DFT results

Calculations on Ni₃PdAu₄Bi₈ (space group No. 164) with PET-OMat-S (machine-learned potential) (remark: without LO-TO splitting) yield an ω_max(Γ) of 186 cm⁻¹. Calculations on C₂₀H₁₀N₂ (space group No. 2) (at 1.5 GPa) with r2SCAN+D4 (remark: doubtful: the cell isn't fully relaxed) yield a reciprocal of the direction-averaged inverse hole effective mass of 2.496 m0. Calculations on Ag₄InBi (space group No. 216) with r2SCAN+SOC yield a formation enthalpy of 0.07 eV per atom. Calculations on Sb₃Ga₃N₅As (space group No. 156) with PBEsol yield a calculated energy band gap of 0.00 eV. With PBEsol, we obtain for Sr3TiSiO7 (space group I4mm) a formation enthalpy of -3.06 eV per atom. Calculations on UPS (space group No. 129) with WC yield a magnetization M of 0.65 μ_B/atom. Measurements on UPS (P4/nmm) find a saturation moment per atom of 0.3433 μB (single crystal, 20 K, vibrating-sample magnetometry). With r2SCAN, we obtain for In₂Ga₄AsPSb₄ (space group No. 8) an atomic volume of 28.5 Å³/atom. With r2SCAN, we obtain for As₃Te₂S₂ (space group No. 12) a formation enthalpy of 0.10 eV per atom.